formula  symmetry  system  theory  remark  result  measured
discandium trisulfide  R3̄c, #167  -  DFT-HSE06  -  theoretical widest band gap in the vicinity of the Fermi level 2.584 eV; theoretical E_LUMO − E_HOMO 2.584 eV  Sc2S3 (Fddd): band gap = 2.8 eV
lead bismuth sulfide (Pb₃Bi₂S₆)  P1̄, #2  neutral S monovacancy (site 1 of 7), calculated in a cell of 44 atoms  AM05  -  theoretical widest band gap in the vicinity of the Fermi level 0.524 eV; theoretical E_LUMO − E_HOMO 0.000 eV  -
Li2CaMgCl6  R3  Sb substituting for Mg, 1 in 4  DFT-PBEsol  -  theoretical widest band gap in the vicinity of the Fermi level 2.434 eV; theoretical E_LUMO − E_HOMO 0.878 eV  -
zinc bismuth manganese oxide (ZnBi₂MnO₆)  R3, #146  -  MN12-SX  -  theoretical widest band gap in the vicinity of the Fermi level 2.329 eV; theoretical E_LUMO − E_HOMO 2.329 eV; largest atomic spin magnetic moment 3.081 μ_B  -
lithium calcium arsenide (LiCaAs)  P4/nmm, #129  neutral antisite Li on the Ca sublattice, calculated in a cell of 24 atoms  DFT-PBEsol  -  theoretical widest band gap in the vicinity of the Fermi level 1.139 eV; theoretical E_LUMO − E_HOMO 0.000 eV  -
Cd₂ZnS₂Se  Cm, #8  -  r2SCAN+D3(BJ)  -  theoretical widest band gap in the vicinity of the Fermi level 1.393 eV; theoretical E_LUMO − E_HOMO 1.393 eV  -
zinc diarsenide  P2₁/c, #14  Tl-on-Zn substitution (site 2 of 2), with 6.25% thallium  r2SCAN+D3(BJ)  -  theoretical widest band gap in the vicinity of the Fermi level 0.483 eV; theoretical E_LUMO − E_HOMO 0.000 eV  undoped ZnAs2 (P21/c): band gap = 0.92 eV
W₃MoS₆Se₂  P6̄m2, #187  neutral S monovacancy (site 3 of 3), calculated in a cell of 36 atoms  rVV10  -  theoretical widest band gap in the vicinity of the Fermi level 0.438 eV; theoretical E_LUMO − E_HOMO 0.000 eV  -
Ca₆SeTe₅  C2/m, #12  -  DFT-PBEsol  -  theoretical widest band gap in the vicinity of the Fermi level 1.388 eV; theoretical E_LUMO − E_HOMO 1.388 eV  -
MgZn₂S₂Se  Cm, #8  Cl-on-S substitution (next to 1 Mg and 3 Zn), 1/12 substitution  DFT-PBEsol  -  theoretical widest band gap in the vicinity of the Fermi level 1.968 eV; theoretical E_LUMO − E_HOMO 0.000 eV  -
fergusonite lanthanum orthoniobate  -  Sc-on-La substitution, with 25% scandium  HISS+SOC  -  theoretical widest band gap in the vicinity of the Fermi level 5.976 eV; theoretical E_LUMO − E_HOMO 5.976 eV  undoped LaNbO4 (monoclinic fergusonite, C2/c): band gap = 4.35 eV (powder, UV-vis diffuse reflectance)
trilithium tantalate  P2/c, #13  P-on-O substitution (5-fold site), 1/16 substitution  DD-r2SCANH  doubtful: the run may have ended in a false, metastable or unconverged electronic or spin state  theoretical widest band gap in the vicinity of the Fermi level 2.041 eV; theoretical E_LUMO − E_HOMO 0.000 eV; net magnetic moment of the simulation cell (spin only) 0.500 μ_B; largest atomic spin magnetic moment 0.184 μ_B  undoped Li3TaO4 (alloy, Fm-3m): band gap = 4.65 eV
Zn₇S₅SeTe  R3m, #160  neutral S self-interstitial, calculated in a cell of 42 atoms  DFT-r2SCAN  -  theoretical widest band gap in the vicinity of the Fermi level 1.505 eV; theoretical E_LUMO − E_HOMO 1.505 eV  -
rhombohedral BiAlO₃  -  -  RS-DDH  -  theoretical widest band gap in the vicinity of the Fermi level 4.140 eV; theoretical E_LUMO − E_HOMO 4.140 eV  -
magnesium zinc oxide (MgZn₂O₃)  Amm2, #38  neutral Mg monovacancy (site 2 of 2), calculated in a cell of 24 atoms  PBE0  doubtful: the moment doesn't fit the electron count, so bands are partly filled on this k-mesh  theoretical widest band gap in the vicinity of the Fermi level 1.829 eV; theoretical E_LUMO − E_HOMO 0.000 eV; net magnetic moment of the simulation cell (spin only) 1.5 μ_B; largest atomic spin magnetic moment 0.533 μ_B  MgZn2O3 (alloy, P63mc): band gap = 3.99 eV (film, optical transmission)
double perovskite Ba₂YSbO₆  -  Lu-on-Y substitution, 1/4 substitution  DFT-r2SCAN  -  theoretical widest band gap in the vicinity of the Fermi level 4.635 eV; theoretical E_LUMO − E_HOMO 4.635 eV  -
K₂ZnSi₂O₆  C222₁, #20  N-on-O substitution (site 1 of 4), 1/24 substitution  DD-r2SCANH  doubtful  theoretical widest band gap in the vicinity of the Fermi level 5.711 eV  -
Bi2Sb2Se3Te3  -  neutral Sb-on-Te antisite (3-fold site) in a sheet, 20-atom cell  DFT-HSE06  doubtful: the cells may differ in a second way, such as a distortion that only some of them made, so their differences needn't come from the stated change  theoretical widest band gap in the vicinity of the Fermi level 0.477 eV; theoretical E_LUMO − E_HOMO 0.304 eV  -
wolframite-type nickel tungsten oxide  -  -  AK13  not the ground state  theoretical widest band gap in the vicinity of the Fermi level 1.573 eV; theoretical E_LUMO − E_HOMO 1.573 eV  optical gap = 3.0 eV (from a Tauc plot that assumes an indirect gap, at room temperature, by optical absorption, on a platelet of compacted powder)
Sn₃Ge₂SiN₈  Cm, #8  neutral antisite Ge on the Sn sublattice (4-fold site), calculated in a cell of 28 atoms  DFT-HSE06  -  theoretical widest band gap in the vicinity of the Fermi level 1.841 eV; theoretical E_LUMO − E_HOMO 1.841 eV  -
hafnium(IV) oxide  Pca2₁, #29  -  DD-PBE0  -  theoretical widest band gap in the vicinity of the Fermi level 6.410 eV; theoretical E_LUMO − E_HOMO 6.410 eV  HfO2 (monoclinic, P21/c): band gap = 5.7 eV
Y2VO5  C2/c  Nb substituting for V, 1 in 4  revM11  doubtful  theoretical widest band gap in the vicinity of the Fermi level 8.724 eV  -
Al₃B₃P₄As₂  Cm, #8  In-on-B substitution (next to 1 As and 3 P), 1/6 substitution  DFT-HSE06  -  theoretical widest band gap in the vicinity of the Fermi level 0.990 eV; theoretical E_LUMO − E_HOMO 0.990 eV  -
Pb₃SnSSe₃  Amm2, #38  -  DFT-HSE06  -  theoretical widest band gap in the vicinity of the Fermi level 0.404 eV; theoretical E_LUMO − E_HOMO 0.404 eV  -